First-principles data

According to AM05, Al2 Pd1(111) (Fm$\bar{3}$m, no. 225) (film 17.2 angstroms in thickness) has a calculated band gap of 0.00 eV.

At the HSE06 level, LaYNb2O8 (P2) shows a calculated band gap of 4.88 eV.

According to GW (G0W0 from PBE), corundum-type In$_{2}$O$_{3}$ (R$\bar{3}$c, no. 167) has a calculated band gap of 2.22 eV. Experiment gives it an optical gap of 3.7 eV (corundum (α)).

According to LDA, Fe1 Mn1(110) (P4/mmm, no. 123) (film 5.1 angstroms in thickness) (remark: doubtful) has a surface energy γ of 4.35 J m⁻².

At the PBE level, a cobalt-on-manganese substitution in As2 K1 Mn2 (I4/mmm, no. 139) (on 1 of 10 sublattice sites) shows a substitution energy E$_{sub}$ of 0.11 eV.

According to optB88-vdW, maldonite (Au$_{2}$Bi) (remark: doubtful) has a density of electronic states g(E) within roughly 0.4 eV on either side of the Fermi level of 0.228 states/eV per atom.

At the PET-OMAD-S+D3(BJ) (machine-learned potential) level, Al1 Ga1 N1 P1(11$\bar{2}$0) (P3m1, no. 156) (film 3.5 angstroms in thickness) shows a surface energy γ of 0.81 J m⁻².

At the PET-MAD-S 1.6 (machine-learned potential) level, Ba1 Cl1 P1 Sn1 (R3m, no. 160) (remark: doubtful: it includes the strain energy of another functional's geometry) shows a formation enthalpy of -1.34 eV/atom.

At the MACE-MPA-0 (machine-learned potential) level, Ge1 O4 Si1(110) (C222$_{1}$, no. 20) (film 5.1 angstroms in thickness) shows a surface energy γ of 0.55 J m⁻².

According to MACE-MPA-0 (machine-learned potential), Ag3 Al4 (R3m, no. 160) has a frequency of the lowest Γ-point optical mode (negative values denote imaginary frequencies) of 39.23 cm⁻¹.

At the r2SCAN level, Mg1 O4 Zn3(11$\bar{2}$0) (P3m1, no. 156) (film 8.1 angstroms in thickness) (remark: doubtful: it includes the strain energy of another functional's geometry) shows a surface energy γ of 1.27 J m⁻².

At the PW91 level, Co1 Cu1 Ni1 (P3m1, no. 156) shows a density of electronic states g(E) within roughly 0.4 eV on either side of the Fermi level of 1.053 states/eV per atom, a spin polarization P close to the Fermi level of -62.31 % and a largest local magnetic moment (spin contribution) of 1.624 μ_B.

According to WC, Hf1 Pt1 Si1 (Pnma, no. 62) has a calculated HOMO-LUMO energy gap ΔE$_{HL}$ of 0.000 eV.

According to PBE, Au3 Cd1(111) (Pm$\bar{3}$m, no. 221) (film 9.7 angstroms in thickness) has an avg. NN distance r$_{NN}$ of 2.953 angstrom, an extent of the slab's atomic coordinates along the surface normal of 7.671 angstrom and a minimum nearest-neighbour distance of 2.947 angstrom.

According to PET-OMAD-S (machine-learned potential), zincblende SiGe has a volume of 21.2 A^3/atom.

At the PET-MAD-S 1.6 (machine-learned potential) level, Ca1 Cd3 Si1 (P4/nmm, no. 129) shows a formation enthalpy of -0.13 eV/atom.

According to MACE-MPA-0 (machine-learned potential), As2 K2 S6 Sn1 (P$\bar{3}$, no. 147) has a volume of 26.1 A^3/atom. Experimentally, As2 K2 S6 Sn1 (P-3) has a volume of 25.59 Å³/atom (293 K, diffraction).

According to r2SCAN, a (001) surface slab of Mo1 Si6 W2 (approximately 10 Å in thickness, {100}-oriented with respect to the parent tetragonal axes) has a vacuum work function of 4.98 eV.

According to PBE, Al1 Ga1 In1 N3(001) (P2$_{1}$, no. 4) (film 9.8 angstroms in thickness) has an IP of 6.13 eV.

At the PBE+D3(BJ) level, a gallium-on-tantalum substitution in S2 Se2 Ta1 W1 (P$\bar{6}$m2, no. 187) (on 1 of 4 sublattice sites) shows a lattice parameter along the a axis of 3.305 angstrom, a length of lattice vector c of 12.31 angstrom, an average distance from the dopant site to its 6 nearest neighbors of 2.498 angstrom and a volumetric strain based on volume per atom of 0.711 %.

At the r²SCAN+D3(BJ) level, NaCl-type GaN(001) (film 12.8 angstroms in thickness) (remark: doubtful: it includes the strain energy of another functional's geometry) shows a surface energy γ of 1.55 J m⁻².

According to rev-vdW-DF2, SnGeTeSe (Pm) has a ρ$_{calc}$ of 5.916 g/cc, an avg. NN distance r$_{NN}$ of 2.741 angstrom, a lattice parameter along the a axis of 4.626 angstrom, a lattice constant b of 4.166 angstrom, a length of lattice vector c of 11.59 angstrom and a conventional-cell β of 90.22 degrees.

According to PBE+D3, an antimony-on-nitrogen substitution (site 1 of 6) in Ga5 In1 N6 (Cm, no. 8) (on 1 of 18 sublattice sites) (remark: doubtful: it includes the strain energy of another functional's geometry) has a substitution energy E$_{sub}$ of 5.65 eV.

According to PET-MAD-S 1.6 (machine-learned potential), Cd5 S2 Se1 Te2 (R3m, no. 160) has a bulk modulus of 46 GPa.

At the PBEsol level, Al1 In2 O6 Sc1 (R3, no. 146) shows a second-order elastic constant C$_{44}$ of 84.30 GPa, a max. Γ phonon freq. (computed cell) of 653.5 cm⁻¹, a ΔE$_{mix}$ vs. R3 ScAl$_{3}$O$_{6}$ and R3 ScIn$_{3}$O$_{6}$ of 16.31 meV/atom, a Poisson's ratio ν$_{H}$ in the Hill approximation of 0.295, a longitudinal wave velocity of the polycrystalline aggregate of 7.093 km s⁻¹ and an aggregate shear-wave velocity V$_{S}$ of 3.823 km s⁻¹.

According to r²SCAN+D3(BJ), the (100) surface of Li2VAlO4 (Pmmn) (4.0 Å film) (remark: doubtful: it includes the strain energy of another functional's geometry) has a surface energy γ of 0.91 J m⁻².

According to EAM (force field), Ag4 Al1(10$\bar{1}$1) (R$\bar{3}$m, no. 166) (film 10.0 angstroms in thickness) has a surface energy γ of 1.08 J m⁻².

According to PBE+D3(BJ), hexagonal GeO$_{2}$(0001) (film 5.7 angstroms in thickness) (remark: doubtful: it includes the strain energy of another functional's geometry) has a surface energy γ of 1.79 J m⁻².

At the PBEsol level, orthorhombic Ni$_{2}$Ge (remark: doubtful: it includes the strain energy of another functional's geometry) shows a formation enthalpy of -0.30 eV/atom. In the lab, Ni2Ge (Pnma) shows a formation enthalpy of -110.1 kJ/mol, or -0.3804 eV/atom.

At the PBE+D3(BJ) level, Bi1 Sb1 Te3 (R3m, no. 160) shows a bulk modulus of 39 GPa.

At the PBE level, In2 P1 Sb1(11$\bar{2}$0) (R3m, no. 160) (film 6.5 angstroms in thickness) shows a calculated band gap of 0.33 eV.

According to MACE-MPA-0 (machine-learned potential), rock-salt ZrN (Fm-3m) has a volume of 12.2 A^3/atom. Experimentally, ZrN (Fm-3m) has a volume of 11.99 Å³/atom (diffraction).